First-principles data

Crystal; Space group; Case; Theory; Remark; Result; expt.
KLiTa₂O₆; R3; +1.5% biaxial strain in the (0001) plane, other dimensions held; r2SCAN meta-GGA; -; "elastic strain energy 3.156 meV atom⁻¹; average in-plane normal stress (+ tensile, − compressive) 3.256 GPa"; -
K₃SI; R3; -; DFT (PBE); -; "second-order elastic constant C13 8.80 GPa; second-order elastic constant C33 14.62 GPa; second-order elastic constant C44 7.63 GPa; Poisson's ratio (Voigt–Reuss–Hill average) 0.287; polycrystalline P-wave velocity 2.864 km s⁻¹; shear sound speed (polycrystalline) 1.566 km s⁻¹"; -
LaYIn₂O₆; P3m1; at 9 GPa; rSCAN; -; electron effective mass m* 0.36 m0; -
ordered AlP₀.₂As₀.₈; R3m; -; GFN1-xTB (tight binding); -; min. optical phonon freq. at Γ (imag. as negative) 39.22 cm^-1; -
Si₄GeC₃; P4̄3m; -; DFT (PBE); -; theoretical E_gap 0.00 eV; -
rock-salt titanium(IV) carbide; -; at 5 GPa; MEAM (force field); without LO-TO splitting; highest phonon wavenumber at q = 0 (without LO–TO splitting) 691 cm^-1; -
W₃TaSe₃Te₅; Pm; -; r²SCAN+D3(BJ); -; avg. NN distance at the Ta site (8 neighbors) 2.789 angstrom; -
Mn₂Cr₃FeO₈; R3̄m; -; PBE+U; -; formation energy per atom -2.21 eV per atom; -
Hf₂GeSiO₈; I4̄; -; HSE06@PBE; -; theoretical direct band gap 6.691 eV; -
MoSeTe; -; sheet; AM05; doubtful; CBM depth below vacuum 4.22 eV; -
PbSnCl₆; R3; -; PBE+D3; -; "directionally averaged hole effective mass (harmonic mean) 2.289 m0; Voigt–Reuss–Hill shear modulus 4.81 GPa; Young's modulus (Voigt–Reuss–Hill average) 12.81 GPa; second-order elastic constant C11 21.44 GPa; second-order elastic constant C12 13.56 GPa"; -
InCuO; P4322; at 6 GPa; r2SCAN meta-GGA; -; volume per atom 16.6 Å³ per atom; -
LiPt2; Fd-3m; -; PET-OMAD-S (machine-learned potential); -; min. optical phonon freq. at Γ (imag. as negative) 37.36 cm^-1; -
magnesium tin nitride; P3m1; -; MACE-MPA-0 (machine-learned potential); without LO-TO splitting; highest phonon wavenumber at q = 0 (without LO–TO splitting) 631 cm^-1; -
CsCl-type MnHg; Pm3̄m; -1.5% biaxial strain in the (111) plane; MACE-MPA-0 (machine-learned potential); -; volume per atom 17.9 Å³ per atom; unstrained MnHg (Pm-3m): volume = 18.21 Å³/atom (diffraction)
ZnCdTe2; P-4m2; +1.2% biaxial strain in the (001) plane; DFT-LDA; without LO-TO splitting; highest phonon wavenumber at q = 0 (without LO–TO splitting) 176 cm^-1; -
wurtzite cadmium monoxide; -; -; r2SCAN meta-GGA; -; "Voigt–Reuss–Hill shear modulus 15.68 GPa; Young's modulus (Voigt–Reuss–Hill average) 44.73 GPa; second-order elastic constant C11 142.2 GPa; second-order elastic constant C12 110.1 GPa; second-order elastic constant C13 93.79 GPa"; -
NbZr2CN2; I4mm; on the lattice of HfZr2CN2; DFT (PBE); -; "near-Fermi-level density of states (DOS, window half-width ≈ 0.2 eV) 0.324 states/eV per atom; isotropically averaged Drude plasma energy 6.221 eV; ab-plane unscreened plasma frequency 7.234 eV; c-axis Drude plasma frequency 3.384 eV; ρ0λ averaged over transport directions 9.501 10⁻¹⁶ Ω m²; ρλ figure of merit for basal-plane transport 7.235 10⁻¹⁶ Ω m²"; -
FeNiTi₂O₆; R3; +1% biaxial strain in the (0001) plane; SevenNet-0 (machine-learned potential); -; volume per atom 10.8 Å³ per atom; -
W₂Mo₂S₃Se₅; P3m1; -2% biaxial strain in the (0001) plane; MACE-MPA-0+D3(BJ) (machine-learned potential); -; "elastic strain energy 13.12 meV atom⁻¹; average in-plane normal stress (+ tensile, − compressive) -5.569 GPa"; -
CaLaSn₆; P4/mmm; +2% biaxial strain in the (110) plane; DFT (PBEsol); -; strain perpendicular to the (110) plane -1.183 %; -
FeCoMn₂; F4̄3m; -; DFT (PBE); -; volume per atom 11.4 Å³ per atom; -
YLuAl₂O₆; P2₁/c; -; SevenNet-l3i5 (machine-learned potential); -; min. optical phonon freq. at Γ (imag. as negative) -91.88 cm^-1; -
GaAl₂PAs₂; P3m1; -1.2% biaxial strain in the (0001) plane; GLLB-SC; -; theoretical E_gap 2.15 eV; -
IrPtNi₆Si₈; Pm; -; DFT-LDA; -; near-Fermi-level density of states (DOS, window half-width ≈ 0.4 eV) 0.278 states/eV per atom; -
Ca2NiWO6; Fm-3m; -; DFT (PBEsol); doubtful; directionally averaged hole effective mass (harmonic mean) 0.676 m0; -
ordered InP₀.₇₅Sb₀.₂₅; Amm2; -1.2% uniaxial strain along [010]; GFN1-xTB (tight binding); -; "elastic strain energy 0.726 meV atom⁻¹; tension-positive uniaxial stress -0.692 GPa"; -
Ru₃Ti; Immm; -; PET-MAD-S 1.6 (machine-learned potential); -; min. optical phonon freq. at Γ (imag. as negative) -79.64 cm^-1; -
Sn₂GeSiO₈; I4̄; -; DFT (PBE); doubtful; directionally averaged hole effective mass (harmonic mean) 0.857 m0; -
GaAlNAs; P3m1; on the lattice of GaAlNP; PET-OMat-S (machine-learned potential); without LO-TO splitting; highest phonon wavenumber at q = 0 (without LO–TO splitting) 713 cm^-1; -
HfZr4NbN6; Cm; +3% biaxial strain in the (001) plane; BLYP; -; volume per atom 12.9 Å³ per atom; -
LiCu; Pm3̄m; -; SevenNet-0 (machine-learned potential); -; formation energy per atom 0.02 eV per atom; -